Computed values

r2SCAN+D3(BJ) predicts that potassium hexabromoselenate [Fm3̄m] has an electron effective mass of 0.28 m_e.
PET-OMat-S (machine-learned potential) gives CoCaCl₅ [C2/c] a formation energy of -1.4 eV/atom.
AM05 gives B1 tantalum monocarbide an elastic constant C44 of 186.9 GPa, a Poisson's ratio (Hill average) of 0.225, a longitudinal speed of sound in a polycrystal of 6.736 km/s, a transverse speed of sound in a polycrystal of 4.011 km/s and an elastic Debye temperature of 595.9 K. When it is measured, the C44 is 153 GPa (B1, single crystal, ultrasonics), the Poisson's ratio is 0.24 (298 K) and the Debye temperature is 616 K (NaCl type, calorimetric).
Vashishta (force field) predicts that high tridymite (silicon dioxide) (-1.2% [112̄0] uniaxial strain) has a volume of 17 Å³/atom. Experimentally, unstrained SiO2 (P63/mmc) has a volume of 15.23 Å³/atom (diffraction).
DFT (PBE) gives Fe₂Zr₃Sb₃P [P6₃/mcm] a magnetic moment of 0.0 μB/atom.
DFT-LDA gives ordered AlP₀.₅As₀.₅ [P3m1] (at 1.5 gigapascals) a volume of 21 Å³/atom.
PET-MAD-S 1.6 (machine-learned potential) gives Zn₃Ag₃Au₂ [P4mm] a bulk modulus of 94 GPa.
DFT (PBEsol) gives tetragonal strontium magnesium tungstate an electron effective mass of 1.18 m_e.
rev-vdW-DF2 predicts that Sn₅MgO₆ [P4mm] has a formation energy of -1.6 eV/atom.
optB88-vdW predicts that NiPdCoMn₃ [P4mm] has a density of states within about 0.2 eV of the Fermi level of 0.525 states/eV per atom, a spin polarisation near the Fermi level of 4.72 % and a largest spin moment on one atom of 3.814 μB.
DFT (PBE) predicts that mercurous oxide [Pn3̄m] (in the unit cell of Ag₂O) has a lowest optical phonon at the zone centre (negative if imaginary) of -90.71 cm⁻¹.
DFT (PBEsol) predicts that ordered Ga₀.₅Al₀.₅N [P3m1] ((0001)-plane biaxial strain: -1%) (remark: without LO-TO splitting) has a highest zone-center phonon of 708 cm-1.
DFT (PBEsol) gives rutile stannic oxide a calculated smallest direct gap of 1.006 eV. Experimentally, it has a band gap of 3.7 eV (rutile, 0 K).
mBJ predicts that sodium germanate [Cmc2₁] (at 10 gigapascals) (remark: doubtful) has a hole mass (harmonic mean over directions) of 4.707 m_e.
DFT (PBE) gives an atomically thin sheet of vanadium diselenide (biaxially strained in plane by -1%) a largest spin moment on one atom of 0.984 μB, an energy relative to the unstrained cell of 2.397 meV/atom and a mean in-plane stress, positive in tension of -1.154 N/m.
DFT (PBEsol) predicts that Cr₂LiNaF₈ [Immm] ((100)-plane biaxial strain: +1.6%) has a largest spin moment on one atom of 2.324 μB, an energy relative to the unstrained cell of 1.762 meV/atom and a mean in-plane stress, positive in tension of 1.436 GPa.